compound & symmetry & functional & r²SCAN bandgap including SOC [eV] & experimental value \\
\hline
trigonal Br6 Rb1 Th1 Tl1 & P$\bar{3}$1c & r2SCAN + SOC & 3.73 & - \\
ZnTaO3 & P-1 & r2SCAN + SOC & 2.09 & - \\
triclinic Ag1 I4 & P1 & r2SCAN + SOC & 0.94 & - \\
monoclinic Cl6 Cs3 Sc1 & C2/c & r2SCAN + SOC & 4.48 & - \\
Th6IrCl15 & Im-3m & r2SCAN + SOC & 1.03 & - \\
orthorhombic B1 K1 Na2 O3 & Pmmn & r2SCAN + SOC & 3.64 & - \\
rhombohedral Cl2 Hg2 Sn1 & R$\bar{3}$m & r2SCAN + SOC & 1.23 & - \\
monoclinic Cl6 Pb1 Rb2 Sn1 & P2$_1$/c & r2SCAN + SOC & 1.58 & - \\
(NH3OH)3PO4 & R3c & r2SCAN + SOC & 5.91 & - \\
monoclinic Cs1 H1 Mo1 O9 P2 & P2$_1$/c & r2SCAN + SOC & 3.56 & - \\
trigonal Cl6 Cs2 Ir1 Li1 & P$\bar{3}$m1 & r2SCAN + SOC & 2.24 & - \\
monoclinic Ag2 Ba1 F8 Hf1 & P2/m & r2SCAN + SOC & 2.78 & - \\
orthorhombic Ba1 Cd1 Rb2 Sb2 & Pmc2$_1$ & r2SCAN + SOC & 0.41 & - \\
Pb6CdTeO10 & C2221 & r2SCAN + SOC & 2.43 & - \\
monoclinic C$_4$H$_3$N$_2$O$_3$PZn & P2$_1$/c & r2SCAN + SOC & 2.87 & - \\
triclinic C$_4$H$_5$O$_4$NS & P$\bar{1}$ & r2SCAN + SOC & 3.90 & - \\
rhombohedral Cs2 F12 In3 K1 & R$\bar{3}$m & r2SCAN + SOC & 5.48 & - \\
rhombohedral Ac1 As1 Ca1 Te1 & R3m & r2SCAN + SOC & 1.04 & - \\
Rb2CeAc2O6 & C2/m & r2SCAN + SOC & 2.32 & - \\
BaCeO3 & Pm-3m & r2SCAN + SOC & 2.36 & BaCeO3 (Pnma): optical gap 3.1 eV (powder, onset of absorption edge, air-annealed, optical transmission) \\
triclinic C$_{14}$H$_{10}$N$_4$O$_3$ & P$\bar{1}$ & r2SCAN + SOC & 1.63 & - \\
triclinic C$_7$H$_7$IN$_2$O$_3$ & P$\bar{1}$ & r2SCAN + SOC & 1.72 & - \\
triclinic C$_{22}$H$_{16}$N$_2$O$_{14}$ & P$\bar{1}$ & r2SCAN + SOC & 3.00 & - \\
monoclinic Sb1 Sc1 Se3 & P2$_1$/m & r2SCAN + SOC & 0.77 & - \\
monoclinic Al1 H1 Se2 & Pm & r2SCAN + SOC & 3.29 & - \\
hexagonal Al1 B1 F2 O3 Ra1 & P$\bar{6}$2c & r2SCAN + SOC & 6.64 & - \\
tetragonal Cd2 S1 Se1 & P$\bar{4}$m2 & r2SCAN + SOC & 1.19 & - \\
orthorhombic I & - & r2SCAN + SOC & 0.94 & band gap 1.3 eV \\
monoclinic Cu10 Hg3 S20 Sn5 Zn2 & C2 & r2SCAN + SOC & 0.09 & - \\
tetragonal O4 Sn1 Sr2 & P4$_2$/ncm & r2SCAN + SOC & 3.62 & O4 Sn1 Sr2 (Cmce): optical gap 4.6 eV (roughly, at an unstated temperature, by optical absorption) \\
monoclinic C$_{13}$H$_8$N$_2$OTe & C2 & r2SCAN + SOC & 1.45 & - \\
tetragonal Au1 In1 Mg2 S4 & I$\bar{4}$2m & r2SCAN + SOC & 1.44 & - \\